First-principles data

crystal, symmetry, system, method, remark, result, observed
ScRuGe, P-62m, -3.6% biaxial strain in the (0001) plane, PET-OMat-S (machine-learned potential), -, cell volume per atom 16 Å³ per atom, -
CoNiGeSi, P21/m, "biaxial ε∥ = +1%, (010) plane", PBEsol, -, cell volume per atom 12 Å³ per atom, -
tetragonal perovskite BaTiO3, -, [001] axis strained uniaxially by +1.6%, rigid-ion Morse (force field), doubtful, cell volume per atom 13 Å³ per atom, unstrained BaTiO3 (P4mm): volume = 12.86 Å³/atom (diffraction)
cubic perovskite RbCoF3, -, -, LDA, -, largest atomic spin magnetic moment 2.597 μ_B, "RbCoF3 (phase not stated): ordered moment = 3 μB (for Co, 4.2 K)"
MgCdZn2S4, Pm, -, RPBE+D3, -, theoretical min. direct gap 2.102 eV, -
Ca2HfPbO6, P4/mmm, -, MACE-MPA-0 (machine-learned potential), -, frequency of the lowest Γ-point optical mode (negative values denote imaginary frequencies) -167.1 1/cm, -
ordered Sn0.1Si0.4Ge0.5, R3m, [0001] axis strained uniaxially by -1.6%, GFN1-xTB (tight binding), -, strain energy per atom 2.165 meV per atom; axial stress under uniaxial loading (tensile positive) -1.812 GPa, -
HfWCSi, R3m, -, r2SCAN, -, density of states within about 0.2 eV of the Fermi energy 0.250 states/eV per atom; avg. Fermi velocity vF 3.685 10⁵ m/s, -
24R-ZnS, -, "biaxial ε∥ = +1.5%, (11-20) plane", Stillinger-Weber (force field), -, cell volume per atom 20 Å³ per atom, "unstrained ZnS (8-layer polytype, P63mc): volume = 19.71 Å³/atom (diffraction)"
ZnSnO3, R32, -, rigid-ion Morse (force field), -, cell volume per atom 11 Å³ per atom, -
Ta2CSi, R-3m, -, r2SCAN, -, unit cell dimension a 3.139 Å; lattice constant c 19.73 Å; volumetric mass density 11.89 g/cm^3; mean nearest-neighbour (NN) spacing 2.321 Å, -
W2Se3Te, -, "sheet, +1.5% uniaxial strain in its plane, at right angles to a shortest lattice vector", HSE06@PBE, doubtful, ionization potential (IP) 5.3 eV, -
MnRu4, R-3m, -, MACE-MPA-0 (machine-learned potential), -, cell volume per atom 14 Å³ per atom, -
B2 TiZn, -, -, PBEsol, -, cell volume per atom 15 Å³ per atom, -
AlB2P2As, P3m1, +3% biaxial strain in the (10-10) plane, r2SCAN, -, theoretical band gap 0.0 eV, -
dhcp Ag, -, -, EAM (force field), -, G_VRH 29.77 GPa; E_VRH 81.54 GPa; elastic stiffness coefficient c11 150.6 GPa; elastic stiffness coefficient c12 92.61 GPa; elastic stiffness coefficient c13 70.54 GPa; elastic stiffness coefficient c33 168.3 GPa, "Ag (fcc, Fm-3m): shear modulus = 29 GPa, Young's modulus = 76 GPa"